Q: What does HSE06+D3(BJ) give for Cu2Al2Se3Te [Pm, monoclinic] (remark: doubtful)?
A: The computed band gap is 0.63 eV.

Q: What does optB88-vdW give for InAlO3 [R3c, rhombohedral] (under biaxial strain of -1% in the (0001) plane)?
A: The computed band gap is 2.65 eV.

Q: What does DFT-PBEsol give for La8Sb3As2S3 [C2/m] (-0.5% uniaxial strain along [001])?
A: The computed band gap is 0.00 eV.

Task: estimate the evGW0@r²SCAN result for Au2ZnGeSe4 [Pmn21, orthorhombic].
Answer: computed band gap 1.34 eV

Task: estimate the DFT-HSE06 result for CsAgCdS2 [I-4m2, tetragonal].
Answer: computed band gap 2.05 eV
As measured, CsAgCdS2 (alloy, I4/mmm) has a band gap of 2.42 eV (diffuse reflectance).

Q: What does DFT-HSE06 give for KAlSe2 [I4/mcm] (+1.2% biaxial strain in the (001) plane)?
A: The computed band gap is 3.90 eV.

Q: What does MS0 give for MgTaCu4 [F-43m]?
A: The computed band gap is 0.00 eV.

Task: estimate the HSE06+D3 result for Cl [Cmce, orthorhombic].
Answer: computed band gap 4.40 eV

Task: estimate the DFT-PBEsol result for Cu2HgSnS3Te [Cm, monoclinic].
Answer: computed band gap 0.00 eV

Q: What does DFT-HSE06 give for Ga8N2AsP3Sb2 [C2, monoclinic]?
A: The computed band gap is 1.54 eV.

Task: estimate the PBE0 result for Sr4GeSeBr2 [P2/m, monoclinic].
Answer: computed band gap 1.13 eV

Q: What does DFT-HSE06 give for VIrRhCo [Pmmm, orthorhombic] (under an applied pressure of 2 GPa)?
A: The computed band gap is 0.00 eV.